Task: estimate the DD-RSH-CAM result for Cl₆InSeTl in I4̄ ([001] axis strained by -2.4%, remaining dimensions unchanged).
Answer: calculated energy gap 3.3 eV

Task: estimate the r²SCAN result for CNTaTi in R3̄m.
Answer: intrinsic resistivity at 300 K 26 uOhm cm

Task: estimate the HSE result for As₄GeMg₂Sn in I4̄.
Answer: calculated energy gap 1.4 eV

Q: What does rVV10 give for SSeTe₂Zr₂ in P3m1 (-3% biaxial strain parallel to (0001))?
A: The lowest optical phonon frequency at Γ (imaginary shown as negative) is 23.50 cm^-1.

Q: What does HSE06+BSE give for AlClS in P3m1 ([11̄00] axis strained by +1.5%, remaining dimensions unchanged)?
A: The electron–hole binding energy of the lowest direct excitonic state is 0.427 eV, the E_opt (first bright exciton) is 4.548 eV and the refractive index at λ = 589 nm from the Bethe–Salpeter equation is 2.075.

Q: What does GGA-PBEsol give for NaYSSe in R3m?
A: The hole effective mass mh* harmonically averaged over directions is 0.498 m_e, the Hill shear modulus is 28.96 GPa, the Hill-averaged Young's modulus is 71.49 GPa, the elastic constant C11 is 100.8 GPa and the elastic constant C12 is 26.69 GPa.

Task: estimate the r²SCAN result for Mo₄PdSi₅ in P4/mmm.
Answer: formation energy -0.1 eV atom⁻¹

Task: estimate the MACE-MPA-0 (machine-learned potential) result for C₂CuNa in P4/mmm (uniaxial strain ε = -0.5% along [100]).
Answer: energy difference ΔE with respect to the unstrained lattice 0.059 meV per atom and uniaxial stress σ (positive in tension) -0.208 GPa

Task: estimate the GGA-PBEsol result for barium oxide (BaO) in P6₃/mmc (remark: without LO-TO splitting).
Answer: ω_max(Γ) 253 cm^-1
Experiment gives BaO (Fm-3m) a highest zone-centre phonon of 146 cm⁻¹ (infrared TO mode).

Q: What does HSE give for A15 vanadium-gallium in Pm3̄n?
A: The formation energy is -0.2 eV atom⁻¹.

Q: What does MACE-MPA-0 (machine-learned potential) give for Au₂B₂CLa in I4/mmm?
A: The formation energy is -0.2 eV atom⁻¹.

Task: estimate the HSE result for Mg₃O₄Zn in Pmm2 (-1.5% biaxial strain parallel to (001)).
Answer: calculated energy gap 3.6 eV